First-principles data

DFT (PBEsol) gives In5AlP3Sb3 in P3m1 a lowest zone-center optical phonon frequency (negative if imaginary) of 21.54 1/cm.
DFT (LDA) gives Fe3SnSe2 in P63/mmc a lowest zone-center optical phonon frequency (negative if imaginary) of 19.83 1/cm.
CHGNet 0.3.0 (machine-learned potential) gives CoWF6 in R-3 a lowest zone-center optical phonon frequency (negative if imaginary) of 67.65 1/cm.
DFT (PBEsol) gives VFeIr2 in Pmmm a lowest zone-center optical phonon frequency (negative if imaginary) of 102.2 1/cm.
DFT (PBEsol) predicts that Ni8Cd in I4/mmm has a lowest zone-center optical phonon frequency (negative if imaginary) of 137.2 1/cm.
PET-MAD-S 1.6 (machine-learned potential) predicts that SiGe in P-6m2 (+1.5% biaxial strain in the (10-10) plane, other dimensions held) has a lowest zone-center optical phonon frequency (negative if imaginary) of 66.25 1/cm.
rev-vdW-DF2 gives AuPTe2 in Pm a lowest zone-center optical phonon frequency (negative if imaginary) of 41.75 1/cm.
PET-OMat-S (machine-learned potential) predicts that Ta5Ni in Cmmm has a lowest zone-center optical phonon frequency (negative if imaginary) of 91.55 1/cm.
MACE-MPA-0 (machine-learned potential) gives Mg4CdSnS6 in P2/m a lowest zone-center optical phonon frequency (negative if imaginary) of 54.10 1/cm.
EAM (force field) gives Co3PtNi4 in P4/mmm a lowest zone-center optical phonon frequency (negative if imaginary) of 63.40 1/cm.
DFT (PBEsol) predicts that an ultrathin sheet of Sn2ZrS6 has a lowest zone-center optical phonon frequency (negative if imaginary) of 18.40 1/cm.
DFT (PBEsol) predicts that MgWO4 in I41/a has a lowest zone-center optical phonon frequency (negative if imaginary) of 75.18 1/cm, an average ε∞ of 4.435, a static refractive index n(0) averaged over directions of 2.106 and a refractive index difference ne − no of 0.035. Experiment gives MgWO4 (P2/c) a refractive index of 2.167 (at 1064 nm, greatest principal value, prisms).
DFT (PBEsol) gives calcium thioaluminate (CaAl2S4) in I4/m a lowest zone-center optical phonon frequency (negative if imaginary) of -82.89 1/cm.
MACE-MPA-0 (machine-learned potential) predicts that EuCo4Sb3 in P4/mmm has a lowest zone-center optical phonon frequency (negative if imaginary) of 61.09 1/cm.
SevenNet-0 (machine-learned potential) gives CuPtF6 in P-31c a lowest zone-center optical phonon frequency (negative if imaginary) of 24.64 1/cm.
SevenNet-0 (machine-learned potential) predicts that W4Mo3 in R-3m has a lowest zone-center optical phonon frequency (negative if imaginary) of 50.51 1/cm.
DFT (PBEsol) predicts that AuRh7 in Fm-3m has a lowest zone-center optical phonon frequency (negative if imaginary) of 108.3 1/cm.
PET-MAD-S 1.6 (machine-learned potential) predicts that Ba6ZnAu in I4/mmm has a lowest zone-center optical phonon frequency (negative if imaginary) of 33.19 1/cm.
SevenNet-l3i5 (machine-learned potential) gives ScLiAlSn in Pmmm (remark: doubtful: it relaxed to a cell whose proportions differ from the given one's by over 8%) a lowest zone-center optical phonon frequency (negative if imaginary) of 109.4 1/cm.
MACE-MPA-0 (machine-learned potential) predicts that Y3Ni4Zn2 in C2/m has a lowest zone-center optical phonon frequency (negative if imaginary) of 42.19 1/cm.
MACE-MPA-0 (machine-learned potential) gives CrAlF6 in R-3 a lowest zone-center optical phonon frequency (negative if imaginary) of 87.56 1/cm.
DFT (r2SCAN) predicts that Nb3CrAl2B2 in P3m1 has a lowest zone-center optical phonon frequency (negative if imaginary) of 90.39 1/cm.
DFT (LDA) gives AuNbN2 in R-3m a lowest zone-center optical phonon frequency (negative if imaginary) of 69.97 1/cm.
PET-MAD-S 1.6+D3(BJ) (machine-learned potential) predicts that IrTeF in P3m1 has a lowest zone-center optical phonon frequency (negative if imaginary) of 132.7 1/cm.
DFT (PBEsol) gives ZrGaNi6 in P4/mmm a lowest zone-center optical phonon frequency (negative if imaginary) of 124.0 1/cm.
GFN1-xTB (tight binding) predicts that Ga4AlInN6 in Cmmm (ε = +1.6% along [001], all other strain components zero) has a lowest zone-center optical phonon frequency (negative if imaginary) of -103.5 1/cm.
PET-OMat-S (machine-learned potential) gives Ru12Al2In in I4/m a lowest zone-center optical phonon frequency (negative if imaginary) of 101.8 1/cm.
PET-MAD-S 1.6 (machine-learned potential) predicts that SrZnSn2 in Cmcm has a lowest zone-center optical phonon frequency (negative if imaginary) of -32.69 1/cm.
PET-OMat-S (machine-learned potential) gives NiAgSn8 in C222 a lowest zone-center optical phonon frequency (negative if imaginary) of 34.03 1/cm.
DFT (PBEsol) gives CdCr2SnO6 in R3 a lowest zone-center optical phonon frequency (negative if imaginary) of 110.5 1/cm.
MACE-MPA-0 (machine-learned potential) predicts that V5RhIn2 in P-4m2 has a lowest zone-center optical phonon frequency (negative if imaginary) of 57.31 1/cm.
PET-OMat-S (machine-learned potential) predicts that TiNb2AlC3 in R3m has a lowest zone-center optical phonon frequency (negative if imaginary) of 73.17 1/cm.